Calculated properties

AlB2-type chromium diboride
functional: DFT-LDA
remark: doubtful
volume: 7 Å³ per atom
observed: volume = 7.82 Å³/atom (diffraction)

GaBiS4 [Cmmm, no. 65]
functional: DFT (r2SCAN)
volume: 23 Å³ per atom

K2LiAs [Cmcm, no. 63]
functional: DFT (PBEsol)
volume: 30 Å³ per atom

MgSiO3 post-perovskite [Cmcm]
functional: hybrid DFT (HSE06)
volume: 8 Å³ per atom
observed: MgSiO3 (Pbca): volume = 10.41 Å³/atom (diffraction)

ZrTa2SiC4 [P3m1, no. 156]
functional: r2SCAN-L
volume: 14 Å³ per atom

Hg8Ag [I4/mmm, no. 139]
functional: DFT (PBEsol)
volume: 22 Å³ per atom

Cd2HgZn2Te5 [R3m], R3m order with 40% unlike pairs
functional: DFT (r2SCAN)
volume: 33 Å³ per atom

CsNpCuS3 [Cmcm], +1% uniaxial strain along [010]
functional: DFT (PBEsol)
volume: 25 Å³ per atom
observed: unstrained CsNpCuS3 (Cmcm): volume = 25.55 Å³/atom (100 K, diffraction)

BaMgAu [P-62m], +3% uniaxial strain along [11-20]
functional: DFT (r2SCAN)
volume: 30 Å³ per atom

Na2AgRhCl6 [Fm-3m, no. 225]
functional: OFR2
volume: 24 Å³ per atom

CuAl2-type iron digermanide
functional: DFT (PBEsol)
volume: 14 Å³ per atom

V4W4Sn [Imm2, no. 44]
functional: MACE-MPA-0 (machine-learned potential)
volume: 15 Å³ per atom